DFT results

Calculations on the Pb$_2$SSe(100) surface (Pmn2$_1$, orthorhombic) (thickness t = 6.4 Å) with r²SCAN yield a CBM depth below vacuum of 3.81 eV. With PBEsol+U, we obtain for the (010) facet of zirconium titanate (ZrTiO$_4$) (P2/c, monoclinic) (thickness t = 10.2 Å) a CBM depth below vacuum of 4.42 eV. With HSE06, we obtain for the (110) surface of In2GaAs3 (C2221) (17.0 Å film) a CBM depth below vacuum of 3.67 eV. Calculations on an atomically thin sheet of Sb$_2$SSeI$_2$ (Pm, monoclinic) (layer count 1) with HSE06+D3(BJ) (remark: doubtful) yield a CBM depth below vacuum of 4.33 eV. With HSE06, we obtain for the BiSc$_2$Se(11$\bar{2}$0) surface (R3m, rhombohedral) (thickness t = 7.8 Å) a CBM depth below vacuum of 3.68 eV. Calculations on the (010) facet of germanium selenide (GeSe) (Imm2, orthorhombic) (thickness t = 15.8 Å) with PBEsol yield a CBM depth below vacuum of 4.60 eV. Experiment gives GeSe (Pnma) an electron affinity of 4.27 eV (ionisation energy less the band gap). With WC, we obtain for bromine at the iodine position (next to 1 Bi, 4 I, 4 O and 4 Y) in a sheet of BiYO$_2$I$_2$ (1 out of 8) (remark: doubtful) a CBM depth below vacuum of 4.24 eV. With HSE12s, we obtain for the (11-20) surface of Mg2Cd3S4Se (R3m) (6.2 Å film) a CBM depth below vacuum of 3.44 eV. Calculations on an atomically thin sheet of molybdenum ditelluride (MoTe$_2$) (P$\bar{6}$m2, hexagonal) (layer count 1) with LDA yield a CBM depth below vacuum of 4.02 eV. Experimentally, MoTe2 (P63/mmc) has an electron affinity of 4.14 eV (film, 5.6 nm, UPS valence edge combined with the Tauc gap). Calculations on the (10-11) surface of CaZn2Bi2 (P-3m1) (10.4 Å film) with HSE06 yield a CBM depth below vacuum of 3.45 eV. With HISS, we obtain for the (110) surface of In2PAs (Pca21) (10.3 Å film) a CBM depth below vacuum of 4.35 eV. With r²SCAN, we obtain for a neutral vacant scandium site in a sheet of ScSeCl (36 atoms per supercell) (remark: doubtful) a CBM depth below vacuum of 6.48 eV. Calculations on tantalum at the hafnium position in a sheet of Zr$_2$HfS$_6$ (1 out of 4) with HSE12s yield a CBM depth below vacuum of 5.22 eV. Calculations on a neutral Pt vacancy in a sheet of MnPt2Se6 (27-atom cell) with PBEsol (remark: doubtful) yield a CBM depth below vacuum of 4.91 eV. Calculations on the (010) surface of Pb3CdSSe3 (Cm) (6.3 Å film) with r²SCAN yield a CBM depth below vacuum of 4.12 eV. With HSE06, we obtain for a (001)-cut slab of SnSr$_2$ (roughly 10 Å in thickness, outermost Sr sites occupied by Ca) a CBM depth below vacuum of 2.38 eV. With WC, we obtain for the (100) facet of antimony oxysulfide (Sb$_2$OS$_2$) (Cmc2$_1$, orthorhombic) (thickness t = 5.8 Å) (remark: doubtful: the cells may differ in a second way, such as a distortion that only some of them made, so their differences needn't come from the stated change) a CBM depth below vacuum of 4.52 eV. With HISS+SOC, we obtain for the AlCu$_2$BSe$_4$(100) surface (I$\bar{4}$, tetragonal) (thickness t = 5.4 Å) (remark: doubtful: the cells may differ in a second way, such as a distortion that only some of them made, so their differences needn't come from the stated change) a CBM depth below vacuum of 4.24 eV. Calculations on an atomically thin sheet of InSe$_2$ (C2/m, monoclinic) (layer count 1) with rVV10 yield a CBM depth below vacuum of 5.17 eV. Calculations on the Zn$_2$HgS$_3$(11$\bar{2}$0) surface (R3m, rhombohedral) (thickness t = 7.8 Å) with HSEsol yield a CBM depth below vacuum of 3.95 eV. With r²SCAN+rVV10, we obtain for a neutral vacant oxygen site in a sheet of CaO$_4$Cl$_2$ (28 atoms per supercell) (remark: doubtful) a CBM depth below vacuum of 1.74 eV. Calculations on a sheet of La2PbI2 (P-3m1) (3 layers) with HISS+SOC yield a CBM depth below vacuum of 4.07 eV. Calculations on the (10-10) surface of NaN3 (R-3m) (6.3 Å film) with PBEsol yield a CBM depth below vacuum of 2.84 eV. Calculations on the Pb$_3$S$_2$Se(100) surface (P2$_1$/m, monoclinic) (thickness t = 14.6 Å) with HSE12s yield a CBM depth below vacuum of 3.86 eV. Calculations on the CuScSe$_2$(11$\bar{2}$0) surface (P3m1, trigonal) (thickness t = 11.7 Å) with r²SCAN+SOC yield a CBM depth below vacuum of 3.80 eV. With HISS, we obtain for the RhRb$_3$H$_6$(110) surface (Fm$\bar{3}$m, cubic) (thickness t = 6.1 Å) a CBM depth below vacuum of 1.08 eV. Calculations on the (10$\bar{1}$1) facet of calcium stannate (CaSnO$_3$) (R$\bar{3}$, rhombohedral) (thickness t = 9.1 Å) with HISS+SOC yield a CBM depth below vacuum of 2.00 eV. With HSEsol, we obtain for the (11-20) surface of RbNiBr3 (P63/mmc) (14.5 Å film) (remark: not the ground state) a CBM depth below vacuum of 3.79 eV. Calculations on the (001) surface of Ni2PtF8 (C2/m) (4.2 Å film) with r²SCAN (remark: not the ground state) yield a CBM depth below vacuum of 5.62 eV. Calculations on the (110) surface of Al2CO (I-42d) (4.7 Å film) with r²SCAN yield a CBM depth below vacuum of 4.15 eV. With LDA, we obtain for the BiTlNaRb(11$\bar{2}$0) surface (R3m, rhombohedral) (thickness t = 5.3 Å) a CBM depth below vacuum of 1.60 eV. With r²SCAN+D3(BJ), we obtain for an atomically thin sheet of In$_4$S$_2$Se$_3$Te (Pm, monoclinic) (layer count 1) (remark: doubtful) a CBM depth below vacuum of 5.56 eV.